DFT results

formula & symmetry & system & theory & remark & result & observed \\
\hline
c-BN & - & biaxial ε_∥ = +0.5%, (001) plane & PBEsol+D3(BJ) & - & energy relative to the unstrained cell 0.802 meV/atom; mean in-plane stress, positive in tension 4.301 GPa & - \\
cubic ZnTe & F-43m & under 3 GPa & GGA-PBE & - & calculated band gap 1.39 eV & ZnTe (F-43m) at ambient pressure: band gap 2.2 eV (approximate) \\
rhombohedral InBPSb & R3m & ε_biax = +3% in the (0001) plane, all other strains zero & HSE06@PBE & - & calculated band gap 0.99 eV & - \\
BeO & P42/mnm & +2.25% shear strain between [100] and [001] & revPBE+D3 & - & calculated smallest direct gap 7.347 eV & unstrained BeO (P63mc): band gap 10.59 eV (ground-state structure, not zinc-blende) \\
B1 MgO & - & - & GW (G0W0 from PBE) & - & calculated band gap 7.20 eV & band gap 7.7 eV (rock salt) \\
cubic CdS & F-43m & biaxial ε_∥ = +1%, (111) plane & GGA-PBEsol & - & bulk modulus 58 GPa & unstrained CdS (wurtzite, P63mc): bulk modulus 62.7 GPa \\
trigonal MgZnO2 & P3m1 & biaxial ε_∥ = +2%, (0001) plane & rigid-ion Morse (force field) & - & volume 11.9 Å³ per atom & - \\
monoclinic ZrO2 & - & under 3 GPa & TASK & - & calculated smallest direct gap 5.002 eV & ZrO2 (monoclinic, P21/c) at ambient pressure: smallest direct gap 5.3 eV (electron energy loss spectroscopy) \\
cubic Na & Im-3m & - & r²SCAN & - & electron-phonon coupling constant λ 0.162; electrons' mean free path at 300 K 47.66 nm & electron–phonon coupling constant 0.16 (empirical, from tunnelling, Tc and specific heat) \\
antifluorite Rb2S & - & biaxial ε_∥ = -1.6%, (001) plane & GGA-PBEsol & - & volume 36.5 Å³ per atom & unstrained Rb2S (Fm-3m): volume 37.31 Å³/atom (diffraction) \\
tetragonal RuCuTi2 & P4/mmm & - & GGA-PBEsol & - & resistivity times mean free path, ρλ (mean over directions) 8.909 10⁻¹⁶ Ω m²; resistivity times mean free path, ρλ (in the basal plane) 9.510 10⁻¹⁶ Ω m²; resistivity times mean free path, ρλ (along c) 7.908 10⁻¹⁶ Ω m²; Poisson's ratio (Hill average) 0.335; longitudinal speed of sound in a polycrystal 5.958 km/s; transverse speed of sound in a polycrystal 2.967 km/s & - \\
tetragonal LaVBN & P4/nmm & - & r²SCAN & - & net magnetic moment 0.26 μB per atom & - \\
tetragonal Cu2BrCl & P-4m2 & - & PET-OMAD-S (machine-learned potential) & - & energy of mixing from CuBr and CuCl in the F-43m structure 3.211 meV/atom & - \\
hexagonal AgAl & P6_3/mmc & - & GGA-PBEsol & - & volume 16.3 Å³ per atom & AgAl (R-3m): volume 17.18 Å³/atom (diffraction) \\
hcp Mg & P63/mmc & - & PBE+D3 & - & lowest optical phonon at the zone centre (negative if imaginary) 125.5 cm⁻¹ & - \\
CrB-type NiB & - & ε_biax = +3% in the (001) plane, all other strains zero & GGA-PBEsol & - & resistivity at 300 K 12.8 μΩ cm & unstrained NiB (Cmcm): resistivity 50 μΩ cm (298 K) \\
rock-salt LiCl & Fm-3m & - & GGA-PBEsol & - & shear modulus (Hill average) 23.90 GPa; Young's modulus (Hill average) 58.52 GPa; elastic constant C11 64.30 GPa; elastic constant C12 20.91 GPa; elastic constant C44 25.49 GPa & shear modulus 19.26 GPa (rock salt, 295 K, Hill average of measured single-crystal constants, ultrasonic pulse), Young's modulus 47.97 GPa (NaCl structure, polycrystal, 298 K, Voigt-Reuss-Hill average of single-crystal constants, from single-crystal elastic constants), C11 48.99 GPa (NaCl type, single crystal, 299 K, adiabatic), C12 23.1 GPa (single crystal, 295 K), C44 24.95 GPa (single crystal, 295 K) \\
hcp Sc & P63/mmc & - & DFT-LDA & - & calculated band gap 0.00 eV & band gap 0 eV (a metal, no gap) \\
L1₁-ordered PtCu & - & biaxial ε_∥ = +3%, (0001) plane & GGA-PBE & - & mean Fermi velocity 6.056 10⁵ m/s; energy relative to the unstrained cell 23.69 meV/atom; Drude plasma energy (mean over directions) 6.558 eV; Drude plasma energy (in the basal plane) 7.356 eV; Drude plasma energy (along c) 4.562 eV; resistivity times mean free path, ρλ (mean over directions) 8.675 10⁻¹⁶ Ω m² & - \\
cubic Pt7Cu & Fm-3m & - & r²SCAN & - & electrons' mean free path at 300 K 6.600 nm & - \\
hexagonal WSi & P-6m2 & - & optB88-vdW & - & density of states within about 0.2 eV of the Fermi level 0.329 states/eV per atom; mean Fermi velocity 4.886 10⁵ m/s & - \\
tetragonal KNaTe & P4/nmm & - & DFT-LDA & - & shear modulus (Hill average) 10.87 GPa; Young's modulus (Hill average) 27.79 GPa; elastic constant C11 37.92 GPa; elastic constant C12 8.59 GPa; elastic constant C13 15.52 GPa & - \\
cubic YB6 & Pm-3m & - & r²SCAN & - & volume 9.8 Å³ per atom & - \\
CaC2-I & I4/mmm & uniaxial [110] strain of -3% & GGA-PBEsol & - & energy relative to the unstrained cell 5.623 meV/atom; uniaxial stress, positive in tension -3.912 GPa & - \\
magnesite (MgCO3) & - & - & PET-MAD-S 1.6 (machine-learned potential) & - & mean lattice thermal conductivity at 300 K 16.40 W/(m K); lattice thermal conductivity across the c axis at 300 K 16.10 W/(m K); lattice thermal conductivity along the c axis at 300 K 17.00 W/(m K); mean lattice thermal conductivity at 300 K with a single isotope of each element 16.81 W/(m K) & thermal conductivity 5.83 W/(m K) (magnesite, polycrystal, 298 K), thermal conductivity 7.32 W/(m K) (polycrystal, 99% dense, 308 K, steady state), thermal conductivity 5.83 W/(m K) (magnesite) \\
cubic ZnS & - & biaxial ε_∥ = +1%, (001) plane & GGA-PBEsol & doubtful & strain normal to the (001) plane -1.240 % & - \\
cubic Ca3Pb & Pm-3m & - & GGA-PBEsol & doubtful: the cell and its end members may not have kept one structure & energy of mixing from Ca and Pb in the Fm-3m structure -416.0 meV/atom & - \\
delta-Al3Ni2 & P-3m1 & at 2 GPa & r²SCAN & - & volume 13.3 Å³ per atom & - \\
wurtzite BP & P63mc & +0.8% biaxial strain in the (11-20) plane & GFN1-xTB (tight binding) & - & calculated smallest direct gap 2.583 eV & BP (F-43m): smallest direct gap 4.25 eV (film, photo- and electroreflectance) \\
antifluorite K2Te & - & biaxial ε_∥ = -2%, (001) plane & GW (G0W0 from PBEsol) & - & calculated smallest direct gap 3.768 eV & - \\
Li2O & Fm-3m & - & GW (G0W0 from LDA) & - & calculated smallest direct gap 8.201 eV & - \\
AlB2-type TiB2 & P6/mmm & at 2.5 GPa & GGA-PBE & - & volume 8.5 Å³ per atom & TiB2 (P6/mmm) at ambient pressure: volume 8.55 Å³/atom (diffraction) \\